Calculated properties

compound  symmetry  case  measured  method  remark  result
ZrRh8Sb2  No. 71  (001) surface plane, 6.1 Å slab  -  r2SCAN  -  surface energy 1.79 J/m2
AgCuAl  No. 11  (010) surface plane, 8.8 Å slab  -  MACE-MPA-0 (machine-learned potential)  -  surface energy 0.84 J/m2
Cs3TlGa2O6  No. 12  -  -  LDA  -  mean electron effective mass 0.28 m_e
LuCo3B2  No. 191  Sc substitutional on Lu (ScLu), substitution level 1/6  -  OFR2  -  density of states within about 0.4 eV of the Fermi level 0.597 states/eV per atom
Sr2MgS3  P-3m1  neutral Cu interstitial, 24-atom cell  -  r2SCAN  -  largest shift of a host atom 0.633 Å
YMn2PN  No. 63  (100) surface plane, 5.4 Å slab  -  SOGGA  doubtful: the cells may be in different spin or electronic states, so their differences needn't come from the stated change  net magnetic moment 0.78 μB/atom
NiAuIn4  No. 123  neutral vacant Ni site (VNi), 24 atoms/cell  -  AM05  -  density of states within about 0.4 eV of the Fermi level 0.417 states/eV per atom
ordered Sn0.4Ge0.2Si0.4  No. 12  Sb substitutional on Ge (SbGe), substitution level 1/6  -  PBEsol  -  lattice constant a 7.249 Å; lattice constant b 4.187 Å; lattice constant c 17.53 Å; mean distance from the doped site to its 4 nearest neighbours 2.743 Å; change in volume per atom 1.553 %
BaCaSb  No. 129  (001) surface plane, 17.6 Å slab  -  vdW-DF2  -  surface energy 0.24 J/m2
GaAl6P6As  No. 160  neutral Ga antisite on the Al site (GaAl) (site 5 of 6), 42-atom supercell, elemental reference states  -  r2SCAN  -  formation energy 0.45 eV
Co3Cu  No. 166  (11-20) surface plane, 4.9 Å slab  -  HISS  doubtful: the cells may be in different spin or electronic states, so their differences needn't come from the stated change  net magnetic moment 1.45 μB/atom
PbSn2Te3  No. 71  neutral Pb antisite on the Sn site (PbSn), 30-atom supercell, elemental reference states  -  HSE06  doubtful: it includes the strain energy of another functional's geometry  formation energy -0.38 eV
La2STe2  No. 36  -  -  HSE06  -  formation energy -2.05 eV/atom
Ca3IrIn3Ge2  No. 157  As substitutional on Ge (AsGe), substitution level 1/6  -  HSE06  -  density of states within about 0.4 eV of the Fermi level 0.417 states/eV per atom
NaMn3O6  C2/m  (010) surface, 8.4 Å film  -  r²SCAN+rVV10  -  ionization energy 5.26 eV
TaCo2Ni  No. 123  neutral vacant Ni site (VNi), 32 atoms/cell  -  r²SCAN+rVV10  -  density of states within about 0.4 eV of the Fermi level 0.423 states/eV per atom; spin polarisation near the Fermi level -62.28 %; net spin moment of the cell 6.871 μB; largest spin moment on one atom 0.671 μB
Ta7W5  No. 65  Mo substitutional on W (MoW) (next to 7 Ta and 7 W), substitution level 1/10  -  PBEsol  -  density of states within about 0.4 eV of the Fermi level 0.803 states/eV per atom
ordered WSe0.5Te1.5  No. 26  2D form, 2 layers thick  -  r²SCAN+rVV10  doubtful  ionization energy 4.57 eV
Ti2Ta2Zn  No. 69  -  -  LDA  -  density of states within about 0.2 eV of the Fermi level 1.255 states/eV per atom
WTiSiGe3  No. 5  neutral vacant W site (VW), 36 atoms/cell  -  r²SCAN+SOC  -  density of states within about 0.4 eV of the Fermi level 0.367 states/eV per atom
Sr3PbTe4  No. 123  (110) surface plane, 16.4 Å slab  -  N12-SX  -  calculated smallest direct gap 2.010 eV
Zr2NbCN2  P-3m1  (10-10) surface, 11.1 Å film  -  HSE06  -  calculated band gap 0.00 eV
MoCu2Ru2Ni3  No. 25  -  -  HSE06  -  calculated band gap 0.00 eV
WSi2C3  -  slab model of the (010) surface, around 14 Å in thickness, indices relative to the ordered structure's axes, outermost C exchanged for Sn  -  PBEsol  -  mean distance to the nearest neighbour 1.994 Å; height between the outermost atoms 15.64 Å; distance from a replaced site to the nearest atom of the rest of the film 2.708 Å
Cu2GeSeTe2  Cm  -  -  r2SCAN  -  volume 25.0 Å³/atom
alpha-MgCl2  R-3m  -  formation enthalpy = -641.7 kJ/mol (298 K, reviewed thermochemical data)  r²SCAN+D3(BJ)  -  formation energy -2.21 eV/atom
Ba2TiO4  No. 14  H substitutional on O (HO) (site 1 of 4), substitution level 1/16  -  HSE06  -  calculated widest gap near the Fermi level 3.481 eV; calculated gap between filled and empty levels 2.027 eV; net spin moment of the cell 1 μB; largest spin moment on one atom 0.461 μB
Ta2Nb2Ir5  No. 71  -  -  TM  doubtful: it includes the strain energy of another functional's geometry  formation energy -0.53 eV/atom
KNaSmNbO5  No. 129  -  -  r2SCAN  -  largest spin moment on one atom 5.006 μB
YCo2SiP  No. 107  -  -  optB86b-vdW  -  density of states within about 0.4 eV of the Fermi level 0.680 states/eV per atom; spin polarisation near the Fermi level 8.34 %; largest spin moment on one atom 0.213 μB
TaAsO5  No. 85  (100) surface plane, 10.0 Å slab  -  OFR2  doubtful: it includes the strain energy of another functional's geometry  surface energy 1.27 J/m2
Cs6OTe2  No. 147  -  -  DD-RSH-CAM  -  calculated widest gap near the Fermi level 3.309 eV; calculated gap between filled and empty levels 3.309 eV